First-principles data

Pb2SiC2 (R3m) was studied in DFT-PBEsol, where its heat of formation equals 1.34 eV atom⁻¹.
Within DFT-PBE, TaW2MoP4 (Pmm2) is found to have a density of states within about 0.2 eV of the Fermi energy of 0.402 states/eV per atom.
Within DFT (LDA), hcp ruthenium metal (P6₃/mmc) (+1.5% biaxial strain in the (10-10) plane) is found to have a density of states within about 0.2 eV of the Fermi energy of 0.845 states/eV per atom and an average vF of 6.281 10⁵ m/s.
Within DFT-PBEsol, a two-dimensional (2D) nanosheet of cobalt bromide (CoBr₂) is found to have a lowest optical-branch frequency at the BZ center (negative for an imaginary mode) of 94.17 cm^-1.
Within DFT-PBE, LaAsTe3 (P21/m) (+3% uniaxial strain along [100]) is found to have a volume per atom of 31.8 A^3/atom.
Within DFT-r2SCAN, Zr4S5Se3 (Cm) is found to have a directionally averaged hole effective mass (harmonic mean) of 0.393 m_0.
Sr₂TiRuO₆ (P4/mmm) was studied in DFT (LDA), where its density of states within about 0.2 eV of the Fermi energy equals 0.362 states/eV per atom.
NaTlZn₂F₆ (Pmm2) (at 2.5 GPa) was studied in SCAN, where its calculated Eg^dir equals 4.838 eV.
Within PBE0@PBE, beta-silicon nitride (P6₃/m) (+1% biaxial strain in the (10-10) plane) is found to have a calculated Eg^dir of 6.564 eV. Experimentally, unstrained Si3N4 (γ, spinel, Fd-3m) has a band gap of 5.05 eV.
Hf₂Rh (I4/mcm) (+2% biaxial strain in the (100) plane, other dimensions held) was studied in DFT (LDA), where its density of states within about 0.2 eV of the Fermi energy equals 1.105 states/eV per atom.
stannous oxide (SnO) (Fm3̄m) was studied in DFT-PBEsol, where its calculated density equals 7.032 g cm⁻³, its ⟨dNN⟩ equals 2.515 Å, its lattice parameter a equals 5.030 Å and its average distance from the O site to its 6 nearest neighbors equals 2.515 Å. Measurements on SnO (tetragonal, P4/nmm) find a density of 6.45 g/cm³ (298 K).
Within DFT-PBE, B1 lithium fluoride (remark: without LO-TO splitting) is found to have a top zone-centre optical mode of 275 cm^-1. In the lab, it shows a highest zone-centre phonon of 305.2 cm⁻¹.
In₆PtGe₂O₉ (Fm3̄m) (+1% biaxial strain in the (001) plane) was studied in SevenNet-l3i5 (machine-learned potential), where its elastic strain energy equals 1.180 meV/atom and its direction-averaged in-plane stress σip (positive for tension) equals 1.267 GPa.
LiV₂O₄ (Fd3̄m) was studied in LAK, where its density of states within about 0.4 eV of the Fermi energy equals 0.274 states/eV per atom, its degree of spin polarisation around EF equals 96.88 % and its highest spin moment of any atom equals 1.425 μB.
FeB-type titanium monosilicide (Pnma) (+2% uniaxial strain along [001], other dimensions held) was studied in DFT-PBEsol, where its density of states within about 0.2 eV of the Fermi energy equals 0.322 states/eV per atom, its elastic strain energy equals 5.468 meV/atom and its uniaxial stress (+ tensile, − compressive) equals 6.101 GPa.
Within DFT (LDA), CuInAg (I4mm) (on the lattice of CuInSn) is found to have a density of states within about 0.2 eV of the Fermi energy of 0.347 states/eV per atom.
Within MACE-MPA-0 (machine-learned potential), ordered SnCd₀.₅Zn₀.₅O₂ (P4/mmm) (remark: without LO-TO splitting) is found to have a top zone-centre optical mode of 227 cm^-1.
Within DFT-PBE, cubic titanium monocarbide is found to have a C44 of 168.4 GPa, a Poisson's ratio (Voigt–Reuss–Hill average) of 0.212, a longitudinal sound velocity vl (polycrystalline) of 10.02 km/s, a shear sound speed (polycrystalline) of 6.051 km/s and a Debye temperature derived from elastic moduli of 919.5 K. Measurements on it find a C44 of 175 GPa, a Poisson's ratio of 0.188 (NaCl type, ceramic, 296 K, hot pressed, porosity below 2%), a longitudinal speed of sound of 10.09 km/s (ceramic, 96% dense, pulse-echo ultrasonic), a transverse speed of sound of 6.1 km/s (ceramic, 96% dense, pulse-echo ultrasonic) and a Debye temperature of 940 K (from elastic constants).
Within PBE+U, MgGd2PtO6 (P21/c) is found to have a net spin moment of 1.40 Bohr magnetons per atom.
HfZrO4 (P21/m) (+2% biaxial strain in the (001) plane, other dimensions held) was studied in DFT-PBEsol, where its ⟨dNN⟩ equals 2.062 Å, its minimum first-shell coordination distance d_min of Hf equals 2.050 Å and its maximum first-shell Hf–neighbour separation r_max equals 2.070 Å.
ordered Hf₀.₅Zr₀.₅GeO₄ (I4̄m2) was studied in SevenNet-0+D3(BJ) (machine-learned potential), where its incompressibility equals 199 GPa.
Cd₂Zn₄S₃Te₃ (Cm) was studied in MACE-MPA-0 (machine-learned potential), where its incompressibility equals 45 GPa.
Cu₆GaBi (P6̄m2) (-1% biaxial strain in the (0001) plane) was studied in DFT-PBE, where its volume per atom equals 14.5 A^3/atom.
Within DFT-PBEsol, K₂AgBr₃ (P3̄m1) (on the lattice of K2AgCl3) is found to have a ⟨dNN⟩ of 2.930 Å and an average distance from the Br site to its 6 nearest neighbors of 2.975 Å.